DFT results

| Compound | Space group | System | experiment | Method | Remark | Result |
|---|---|---|---|---|---|---|
| α-tungsten(VI) oxide (1 0 0) surface | P4/ncc, tetragonal | 10.5 Å thin film | - | PBEsol | - | specific surface energy 0.89 J/m2 |
| Nb$_3$AsP$_2$ | Cm, monoclinic | - | - | r2SCAN | doubtful: it includes the strain energy of another functional's geometry | ΔH$_f$ -0.99 eV/atom |
| Cu$_2$AuTi (1 1 0) surface | P4/mmm, tetragonal | 4.5 Å thin film | - | BLYP | doubtful: it includes the strain energy of another functional's geometry | specific surface energy 0.99 J/m2 |
| Hf$_5$CN$_4$ | I4/m, tetragonal | neutral N monovacancy, 30 atoms per supercell | - | LDA | - | mean density of states in a window of roughly ±0.4 eV centred on E$_F$ 0.284 states/eV per atom |
| Ba$_2$NaO$_6$Cl | Fm$\bar{3}$m, cubic | - | - | PBEsol | doubtful | average high-frequency dielectric constant 3.997 |
| Ge2CrMoTe6 | - | sheet | - | MS2 | - | CBM depth below vacuum 4.89 eV |
| Al$_2$RhLi (1 1 0) surface | Fm$\bar{3}$m, cubic | 12.7 Å thin film | - | r2SCAN | - | mean density of states in a window of roughly ±0.2 eV centred on E$_F$ 0.369 states/eV per atom |
| Ti$_2$SiTe$_6$ (0 1 0) surface | C2/m, monoclinic | 5.4 Å thin film | - | PBE | - | calculated bandgap energy 0.00 eV |
| Sn2S3Se | R-3m | - | - | PBE+D3(BJ) | - | calculated bandgap energy 0.66 eV |
| wolframite nickel(II) tungstate (0 0 1) surface | - | 7.4 Å thin film | - | PBEsol | - | largest local spin magnetic moment μ$_{spin}$ 1.479 μB |
| InS | C2/m | sheet, 2 layers | bulk InS (orthorhombic, Pnnm): smallest direct gap 2.58 eV (single crystal, 10 K, optical absorption) | HSE06@PBE | - | calculated smallest direct gap 2.790 eV |
| 1T-hafnium diselenide | P$\bar{3}$m1, trigonal | 2D sheet, 1 monolayer | - | r2SCAN+D3(BJ) | - | E$_{vac}$ − E$_{VBM}$ 5.90 eV |